With HSE06, we obtain for GaInS6Zn3 (space group R3m, #160) (remark: doubtful: the cells may differ in a second way, such as a distortion that only some of them made, so their differences needn't come from the stated change) a computed direct band gap of 0.562 eV.
With HSE06, we obtain for ordered Sc0.5Ga0.5N (space group P4mm, #99) a computed direct band gap of 1.510 eV.
Calculations on CClN (space group Pmmn, #59) with HSE06+D3 yield a computed direct band gap of 7.439 eV.
With DD-RSH-CAM+SOC, we obtain for Cu2GaScTe4 (space group I-4, #82) a computed direct band gap of 1.814 eV.
Calculations on Ga2GeMgN4 (space group I-42m, #121) (keeping the MgAl2GeN4 lattice) with PBEsol yield a computed direct band gap of 2.421 eV.
With HISS+SOC, we obtain for BeSe3Zn2 (space group Imm2, #44) (keeping the BeZn2S3 lattice) a computed direct band gap of 3.874 eV.
Calculations on In2Te5 (diindium pentatelluride) (space group C2/m, #12) with HSE06+D3(BJ) yield a computed direct band gap of 1.480 eV, a directional harmonic mean hole mass ⟨1/m_h*⟩⁻¹ of 0.234 m_e, a shear modulus (VRH average) of 17.76 GPa, a VRH Young's modulus of 43.72 GPa and a Poisson's ratio (Voigt–Reuss–Hill average) of 0.231.
With evGW0@r²SCAN, we obtain for BaOTeZn (space group P63mc, #186) a computed direct band gap of 3.470 eV.
Calculations on GaIn2P3 (space group I-4m2, #119) (under an applied pressure of 1 GPa) with HSE06 yield a computed direct band gap of 1.711 eV.
Calculations on ordered In0.25Al0.75Sb0.25As0.75 (space group P3m1, #156) (biaxially strained by +3% in the (10-10) plane) with r²SCAN+SOC yield a computed direct band gap of 0.364 eV.
When unstrained HfSe2 (1T, P-3m1) is measured, the smallest direct gap is 2.02 eV (reflectivity). With HLE17, we obtain for 1T-hafnium diselenide (uniaxial strain ε = -2.4% along [11-20]) a computed direct band gap of 1.383 eV.
Calculations on InO8Sc3Zn2 (space group R-3m, #166) (keeping the Zn2Al3InO8 lattice) with sX-LDA yield a computed direct band gap of 5.349 eV.
Calculations on Ga3PSb2 (space group I-4m2, #119) (under an applied pressure of 1.5 GPa) with WC (remark: doubtful: the gap is so narrow that the bands may be crossed or inverted) yield a computed direct band gap of 0.093 eV.
Calculations on BGaNP (space group Pmc21, #26) with HSE06 yield a computed direct band gap of 1.518 eV.
With GW (G0W0@HSE06), we obtain for Hf3S4Se2 (space group P3m1) a computed direct band gap of 2.719 eV.
Calculations on CsGeH3 (space group R3m, #160) with r²SCAN yield a computed direct band gap of 2.261 eV.
With HSE06, we obtain for Sc2TeSe3 (space group P1) (-1.5% biaxial strain in the (010) plane) a computed direct band gap of 1.168 eV.
Calculations on ordered Mg0.75Zn0.25O (space group Pmm2, #25) (biaxially strained by +1.5% in the (001) plane) with HSE06 yield a computed direct band gap of 4.445 eV.
With HSE12s+SOC, we obtain for AgLiO2 (space group Pmna, #53) a computed direct band gap of 3.026 eV.
Calculations on ordered Cd0.4Hg0.4Zn0.2Se (space group Imm2, #44) with HSE06 yield a computed direct band gap of 0.769 eV.
With r²SCAN+D3(BJ), we obtain for BeLiP (space group R-3m, #166) a computed direct band gap of 2.568 eV.
Calculations on LiTe2Y (space group I41/amd, #141) with r²SCAN+D3(BJ)-ATM yield a computed direct band gap of 1.257 eV.
With HSE06, we obtain for MoN3Sc (space group Ama2, #40) (+4.5% (100) biaxial strain, out-of-plane dimension fixed) a computed direct band gap of 2.355 eV, an E_strain of 41.57 meV atom⁻¹ and an avg. in-plane stress (+ = tension) of 9.887 GPa.
With HSE06, we obtain for BrCs2I3Pb (space group Immm, #71) (+1.6% (001) biaxial strain, out-of-plane dimension fixed) a computed direct band gap of 2.559 eV.
Calculations on ordered In0.5Ga0.5S (space group R3m, #160) with RS-DDH+SOC yield a computed direct band gap of 2.137 eV.
Calculations on NaBe4P3 (space group R-3m) with r²SCANh yield a computed direct band gap of 2.912 eV.
Calculations on ZnHgSeTe (space group P3m1) (-1.5% biaxial strain in the (001) plane) with B1WC yield a computed direct band gap of 0.407 eV.
In the lab, CaF2 (Fm-3m) shows a smallest direct gap of 12.1 eV (far-UV reflectance). With evGW0@r²SCAN, we obtain for CaF2 (calcium fluoride) (space group Fm-3m, #225) a computed direct band gap of 11.57 eV.
Calculations on half-Heusler HfPdSn (space group F-43m, #216) (under an applied pressure of 0.5 GPa) with HSE06 yield a computed direct band gap of 1.766 eV.
Calculations on ordered Sr0.8Ba0.2O (space group I4/mmm, #139) with r²SCAN0+SOC yield a computed direct band gap of 4.555 eV.
With r²SCAN+SOC, we obtain for ordered Sc0.75Ga0.25N (space group I4/mmm, #139) (keeping the Sc3InN4 lattice) a computed direct band gap of 1.024 eV.
With rev-vdW-DF2, we obtain for BGa2P3 (space group Cmc21, #36) (under uniaxial strain of +1.5% in the [010] direction, other dimensions fixed) a computed direct band gap of 1.287 eV.